ordered Si0.0625Ge0.9375 (P3m1, trigonal) | PBEsol | theoretical density 5.100 g/cc | mean nearest-neighbor separation 2.449 angstrom | length of lattice vector a 4.000 angstrom | c 26.25 angstrom | ⟨d⟩ from the Si site to its 4 NNs 2.433 angstrom
ordered Al0.25Ga0.75N (P3m1, trigonal) | r²SCAN | theoretical density 5.447 g/cc | mean nearest-neighbor separation 1.923 angstrom | length of lattice vector a 3.163 angstrom | c 10.28 angstrom | ⟨d⟩ from the Al site to its 4 NNs 1.908 angstrom
NbC (P-6m2, hexagonal) | PBEsol | theoretical density 7.675 g/cc | mean nearest-neighbor separation 2.258 angstrom | length of lattice vector a 3.029 angstrom | c 2.856 angstrom | ⟨d⟩ from the C site to its 6 NNs 2.258 angstrom [expt.: NbC (cubic, Fm-3m): density 7.82 g/cm³ (theoretical (fully dense))]
AuAgCl2 (R3m, rhombohedral) | PBEsol (remark: doubtful) | theoretical density 6.739 g/cc
HfZr2VSe8 (P3m1, trigonal) | rev-vdW-DF2 | theoretical density 6.100 g/cc | mean nearest-neighbor separation 2.646 angstrom | length of lattice vector a 3.683 angstrom | c 24.19 angstrom | ⟨d⟩ from the Se site to its 3 NNs 2.646 angstrom
Pb2AlTaO6 (P4/mmm) | LDA | theoretical density 10.02 g/cc | mean nearest-neighbor separation 2.065 angstrom | length of lattice vector a 3.919 angstrom | c 7.749 angstrom | ⟨d⟩ from the Al site to its 6 NNs 1.940 angstrom
LiY6Ag (P-6m2, hexagonal) | PBE | theoretical density 4.695 g/cc | mean nearest-neighbor separation 3.361 angstrom | length of lattice vector a 6.964 angstrom | c 5.458 angstrom | ⟨d⟩ from the Li site to its 12 NNs 3.423 angstrom
ordered Si0.75Ge0.25O2 (C2/m, monoclinic) | PBE | theoretical density 4.667 g/cc | mean nearest-neighbor separation 1.788 angstrom | length of lattice vector a 8.575 angstrom | length of lattice vector b 5.499 angstrom | c 4.299 angstrom | angle β between the conventional lattice vectors a and c 90.50 deg
ordered In0.5Al0.5Sb (P3m1, trigonal) | PBE | theoretical density 4.818 g/cc | mean nearest-neighbor separation 2.744 angstrom | length of lattice vector a 4.530 angstrom | c 7.472 angstrom | ⟨d⟩ from the Al site to its 4 NNs 2.736 angstrom
CdSc2O4 (Fd-3m, cubic) | r²SCAN | theoretical density 4.807 g/cc | mean nearest-neighbor separation 2.136 angstrom | length of lattice vector a 9.028 angstrom | ⟨d⟩ from the Sc site to its 6 NNs 2.126 angstrom
YSc2AlN4 (P4/mmm, tetragonal) | PBE | theoretical density 4.592 g/cc | mean nearest-neighbor separation 2.102 angstrom | length of lattice vector a 3.263 angstrom | c 8.893 angstrom | ⟨d⟩ from the Al site to its 6 NNs 2.207 angstrom
LuPb2 (I4/mmm, tetragonal) | PBE | theoretical density 11.30 g/cc | mean nearest-neighbor separation 3.315 angstrom | length of lattice vector a 3.910 angstrom | c 11.32 angstrom | ⟨d⟩ from the Pb site to its 10 NNs 3.441 angstrom [expt.: a = 3.706, c = 13.12 Å (diffraction)]
LaScSi (I4/mmm, tetragonal) | PBEsol | theoretical density 4.824 g/cc | mean nearest-neighbor separation 2.957 angstrom | length of lattice vector a 4.280 angstrom | c 15.93 angstrom | ⟨d⟩ from the Si site to its 9 NNs 3.038 angstrom [expt.: c = 16.051 Å (300 K, neutron powder diffraction)]
Pb3TeO6 (Cmcm) | r2SCAN+rVV10 | theoretical density 7.028 g/cc | mean nearest-neighbor separation 2.049 angstrom | length of lattice vector a 10.94 angstrom | length of lattice vector b 12.25 angstrom | c 5.958 angstrom | ⟨d⟩ from the Te site to its 4 NNs 1.822 angstrom
Ba2TiSnO6 (Fm-3m, cubic) | PBEsol | theoretical density 6.728 g/cc | mean nearest-neighbor separation 2.160 angstrom | length of lattice vector a 8.095 angstrom | ⟨d⟩ from the Ba site to its 12 NNs 2.862 angstrom
GaAlPSb (Pmm2) | PBE | theoretical density 4.110 g/cc | mean nearest-neighbor separation 2.491 angstrom | length of lattice vector a 4.137 angstrom | length of lattice vector b 4.143 angstrom | c 5.879 angstrom | ⟨d⟩ from the P site to its 4 NNs 2.449 angstrom